cubic PdAu (space group Fd-3m) / LAK (remark: doubtful: it includes the strain energy of another functional's geometry) / energy of formation: -0.04 eV per atom
trigonal Hf₃V₂S₂Se₈ (space group P3m1) / PET-OMat-S (machine-learned potential) (remark: doubtful: it includes the strain energy of another functional's geometry) / energy of formation: -1.04 eV per atom
orthorhombic Hg₂SeTe (space group Amm2) / MACE-MPA-0 (machine-learned potential) / volume: 28.9 Å³ per atom
orthorhombic Mn₂FeNi₅ (space group Pmmm) / MEAM (force field) / bulk modulus: 172 GPa
cubic KNaO (space group F-43m) / PBEsol (remark: doubtful) / hole mass (harmonic mean over directions): 4.119 m_e
orthorhombic Fe₃CoB₄ (space group Imm2) / MACE-MPA-0 (machine-learned potential) / energy of formation: -0.37 eV per atom
Sc2InAlN4 (space group C2/m), +1.5% shear strain between [100] and [010] / PBE / calculated band gap: 1.58 eV
hexagonal TaWSe₄ (space group P-6m2) / LDA / energy of formation: -0.72 eV per atom
orthorhombic Ag₃Cu₃Sn₂ (space group Pmm2) / LDA / longest distance from Cu to its first shell of neighbours: 3.054 Å
trigonal Cd₄GeSiO₈ (space group P3m1) / mBJ / calculated smallest direct gap: 3.361 eV
monoclinic CoNiGeSi (space group P2₁), -3% isotropic strain within the (010) plane / PBEsol / volume: 11.3 Å³ per atom
tetragonal Ni₈Pb₂Sb (space group P4/mmm) / PBE / volume: 14.3 Å³ per atom
orthorhombic Nb₃MoS₈ (space group Pmm2), uniaxial [001] strain of +2%, laterally clamped / vdW-DF-C09 / energy relative to the unstrained cell: 4.320 meV/atom / uniaxial stress, positive in tension: 3.764 GPa
9R-barium manganese trioxide (space group R-3m) / PBEsol (remark: not the ground state) / density: 6.299 g/cm³ / mean distance to the nearest neighbour: 2.080 Å / lattice constant a: 5.619 Å / lattice constant c: 20.85 Å / shortest distance from Mn to another atom: 1.891 Å [observed: a = 5.663, c = 20.955 Å (diffraction); BaMnO3 (β, hexagonal, P63/mmc): density 6.07 g/cm³ (pycnometry)]
trigonal B₆Al₂P₇As (space group P3m1) / PET-OMAD-S (machine-learned potential) / volume: 13.5 Å³ per atom
monoclinic SnGeSi₄N₈ (space group Pm), +2.4% equibiaxial strain in (001), other strain components zero / PBE (remark: doubtful) / energy relative to the unstrained cell: 16.69 meV/atom